Calculated properties

* InGaSSe (R3m), sheet, 1 layer: PBE0@PBE computed energy band gap 2.8 eV
* NbWN2I2 (Cm), two-dimensional structure, 1 layer thick: LDA (remark: doubtful: the cells may differ in a second way, such as a distortion that only some of them made, so their differences needn't come from the stated change) computed energy band gap 0.0 eV
* CdI2-type H2ZnO2, two-dimensional structure, 2L: PBEsol+D3(BJ)+U computed energy band gap 2.7 eV
* CoCu (Pmmn), (001) surface, 5.0 Å film: GGA-PBE computed energy band gap 0.0 eV
* BaTeO3 (barium tellurite) (P2_1/m): HSE computed energy band gap 3.5 eV; vs measured: band gap 3.7 eV (powder, diffuse reflectance)
* InGaAlAs3(11-20) (P3m1), 8.2 Å slab: GGA-PBEsol computed energy band gap 1.0 eV
* Mg2PCl(11-20) (P-6m2), 6.7 Å slab: r²SCAN computed energy band gap 2.1 eV
* Pb6S5Se(100) (C2/m), 6.4 Å slab: GGA-PBE computed energy band gap 0.0 eV
* PtSSe (P21/m), sheet, 2 layers: GGA-PBE computed energy band gap 0.5 eV
* GaAlN2 (Pmn21): HSE06@PBE computed energy band gap 4.0 eV
* hexagonal trisodium bismuthide(0001) (P6_3/mmc), 14.4 Å slab: HSEsol computed energy band gap 0.5 eV; vs measured: Na3Bi (6-layer polytype, P63/mmc): band gap 0.07 eV (film, 3 layers, 4.5 K, scanning tunnelling spectroscopy)
* Ni4InSb(11-20) (P-6m2), 4.2 Å slab: vdW-DF-cx computed energy band gap 0.0 eV
* ordered Sn0.5Ge0.5Se(11-20) (R3m), 6.2 Å slab: HSE06@PBE computed energy band gap 1.0 eV
* Ni2MnFe (P4/mmm), (110) surface, 3.7 Å film: LDA computed energy band gap 0.0 eV
* Ga2AlAs3 (I-4m2), (100) surface, 6.1 Å film: GGA-PBE computed energy band gap 0.4 eV
* InGaAlP3(11-20) (P3m1), 8.0 Å slab: HSE06@PBE computed energy band gap 2.1 eV